WC gives Ti3Sb in Cmcm a mean atomic volume of 17.1 Å^3/atom. In experiments on Ti3Sb (Pm-3n), the volume is 17.76 Å³/atom (diffraction).
PBEsol gives Nb2Co2SiGe in Pmc21 (periodic 4/4 multilayer) a mean atomic volume of 13.4 Å^3/atom.
LDA gives Ta4MoWFe2 in P4/mmm (periodic 2/2 multilayer) a mean atomic volume of 14.8 Å^3/atom.
PET-OMAD-S (machine-learned potential) predicts that AgIn3SbAsSe2 in Pmm2 (periodic 1/1 multilayer) has a mean atomic volume of 29.3 Å^3/atom.
PET-OMat-S (machine-learned potential) gives Sr2Ni2Cu2SiGe in P3m1 (periodic 2/2 multilayer) a mean atomic volume of 19.6 Å^3/atom.
r2SCAN predicts that VRu2Zn in Fm-3m has a mean atomic volume of 13.3 Å^3/atom.
PBEsol predicts that Nb2Ni3 in P4/nmm has a mean atomic volume of 13.3 Å^3/atom.
rVV10 predicts that niobium disulphide in P63/mmc has a mean atomic volume of 19.7 Å^3/atom.
PET-OMAD-S (machine-learned potential) predicts that omega-molybdenum has a mean atomic volume of 15.6 Å^3/atom. Experimentally, Mo (Im-3m) has a volume of 15.57 Å³/atom (diffraction).
MS-B86bl gives CaF2-type platinum dialuminide a mean atomic volume of 17.3 Å^3/atom. In experiments on PtAl2 (Fm-3m), the volume is 17.20 Å³/atom (diffraction).
MACE-MPA-0 (machine-learned potential) gives titanium in P6/mmm a mean atomic volume of 17.0 Å^3/atom. As measured, Ti (P63/mmc) has a volume of 17.66 Å³/atom (diffraction).
r2SCAN gives LiAuSe in Cmcm a mean atomic volume of 24.8 Å^3/atom.
PBEsol gives TaTiIr2Rh2Zn2 in P-4m2 (periodic 1/1 multilayer) a mean atomic volume of 14.1 Å^3/atom.
PBEsol gives Be4IrAl in F-43m a mean atomic volume of 9.4 Å^3/atom.
PET-OMAD-S (machine-learned potential) gives Cu6TiIn in Pmm2 (1 + 1 superlattice) a mean atomic volume of 13.0 Å^3/atom.
SevenNet-l3i5 (machine-learned potential) gives AgAu in Pbcm (periodic 2/2 multilayer) a mean atomic volume of 18.1 Å^3/atom.